Calculated properties

formula & space group & case & experiment & theory & remark & result \\
\hline
Mg2InSbN4 & Pmn2_1 & - & - & HSE06 hybrid DFT & - & theoretical minimum vertical gap between the valence and conduction bands 2.28 eV \\
pre-perovskite PbTiO3 & I4/m & - & - & HSE06 with spin-orbit coupling where it matters, over all directions & - & average electron effective mass 1.41 m_e \\
AuSi29N40 & P1 & (001)-oriented surface & - & r2SCAN meta-GGA & - & surface energy σ 2.15 J/m^2 \\
ordered Mn3Ge0.5Si0.5 & C2/m & - & - & r2SCAN meta-GGA & - & shear elastic modulus 65 GPa; Young's modulus E 153 GPa \\
Zn2GeS4 & I-42m & element: S, hole: whole & - & r²SCAN, with a whole hole & - & S K-edge energy at the first inflection point (full core hole) 2470.9 eV; full-core-hole first-peak position in S 1s XAS 2471.5 eV; full-core-hole (FCH) S 1s photoabsorption cross section at the lowest-energy peak 0.139 Mb; S K-edge XANES main peak position with a full core hole 2471.5 eV \\
LaHg2 & P6/mmm & - & volume = 25.83 Å³/atom (diffraction) & r²SCAN+D4 & - & cell volume per atom 26.1 Å³ per atom \\
ordered Hf0.9375Zr0.0625O2 & Im-3m & - & - & r2SCAN meta-GGA & - & crystallographic density Dx 10.63 g/cm³; energy relative to competing phases 78 meV atom⁻¹ \\
LaCo2Ge2 & I4/mmm & (105)-oriented surface & - & r2SCAN meta-GGA & - & surface energy σ 1.23 J/m^2 \\
Sr3Ga2O6 & P21/c & - & - & a search for surface states (r²SCAN) & may differ on a face or cut of like energy & theoretical Eg(surface, semilocal) 3.31 eV \\
Bi15PdSc16S48 & P1 & - & - & r2SCAN meta-GGA & the magnetic order is undecided & magnetization M 0.01 μ_B/atom \\
Zr5NiSn3 & P63/mcm & - & - & DFT (PBEsol) & - & magnetization M 0.00 μ_B/atom \\
TbNbO4 & P2/c & - & TbNbO4 (C2/c): volume = 12.99 Å³/atom (296 K, diffraction) & r²SCAN+rVV10 & - & cell volume per atom 12.2 Å³ per atom \\
ScPd5Sn & P4/mmm & - & - & r²SCAN+rVV10 & - & cell volume per atom 16.9 Å³ per atom \\
Sr11LaFe6Mo6O36 & P1 & neutral Fe vacancy & - & r²SCAN+U & - & ΔM_tot per vacancy -4 Bohr magnetons \\
Zn3P2S8 & C2 & - & - & an optimally tuned hybrid (PBE-based) & - & tuned SR EXX fraction 32.1 %; quadratic spread of the Wannier function used to tune the functional 1.90 Å² \\
ordered BeSn0.5Ge0.5As2 & I-4 & - & - & r2SCAN meta-GGA & - & shear elastic modulus 51 GPa; Young's modulus E 125 GPa \\
Sr9Ni7O21 & R-3c & - & - & r²SCAN+U & - & incompressibility 117 GPa \\
LiIn2PSe2 & I-4m2 & - & - & HSE06 hybrid DFT & - & theoretical minimum vertical gap between the valence and conduction bands 1.88 eV; crystallographic density Dx 4.52 g/cm³ \\
BaTiN2 & P4/nmm & - & - & HSE06 hybrid DFT & - & cell volume per atom 15.8 Å³ per atom \\
MnPd5Sb & P4/mmm & - & - & r2SCAN meta-GGA & - & elongation ratio of the Wulff shape 1; particle flatness (Wulff model) 1.052; surface area fraction of the dominant form on the equilibrium crystal shape 46 %; mean surface energy of the equilibrium morphology 1.36 J/m^2; ΔEf (5 nm particle) -0.251 eV per atom; Wulff shape sphericity Ψ 0.95 \\
K2AgP & Cmcm & - & - & r2SCAN meta-GGA & - & shear elastic modulus 13 GPa; Young's modulus E 33 GPa \\
AgGa2AsSe2 & I-4m2 & Se vacancy & - & the study of a defect in DD-RSH-CAM (with r²SCAN+rVV10's lattice and size correction) & - & EA − E_VBM of the defect (DD-RSH-CAM) 0.94 eV; ΔE between deepest V_anion level and nearest band edge (DD-RSH-CAM) 0.20 eV; depth of the defect donor level below the conduction band edge (DD-RSH-CAM functional) 1.09 eV \\
orthorhombic perovskite CaCrO3 & - & - & - & HSE06 hybrid DFT & - & theoretical minimum vertical gap between the valence and conduction bands 2.34 eV; crystallographic density Dx 4.48 g/cm³; energy relative to competing phases 64 meV atom⁻¹ \\
MnFe3Si8 & P4/mmm & - & - & r2SCAN meta-GGA & - & shear elastic modulus 124 GPa; Young's modulus E 307 GPa \\
Ag2HgSiTe3Se & Cm & - & - & r²SCAN+rVV10 & - & cell volume per atom 29.3 Å³ per atom \\
La3Si2O7Cl3 & P21 & (10-1) surface & - & r2SCAN meta-GGA & - & surface energy σ 0.72 J/m^2 \\
ScSe2 & C2/m & (10-1)-oriented surface & - & r2SCAN meta-GGA & - & surface energy σ 0.40 J/m^2 \\
RhCu6 & R-3m & (0001) surface & - & r2SCAN meta-GGA & - & non-dissociative H2 adsorption energy with the r2SCAN functional -0.37 eV \\
Bi(TeO3)I & P2_1/c & - & - & r²SCAN+D4 & - & formation energy per atom -1.10 eV per atom \\
Mo2CuAl5 & P4/mmm & (112)-oriented surface & - & r2SCAN meta-GGA & - & surface energy σ 1.89 J/m^2 \\
NbP & P-6m2 & (10-10) surface & - & r2SCAN meta-GGA & on the Nb side of (10−10), next to Nb & r2SCAN activation energy for CH4 dissociation from the gas phase 0.06 eV; energy barrier for CH4 dissociation from the molecularly adsorbed state (r²SCAN) 0.33 eV; transition-state energy ETS for dissociative adsorption of CH4 (r²SCAN) 0.06 eV; EFS(CH4 dissociation, adjacent fragments, r²SCAN) -1.26 eV \\
YCu5Si3 & Cmcm & - & - & r2SCAN meta-GGA & - & cell volume per atom 14.6 Å³ per atom \\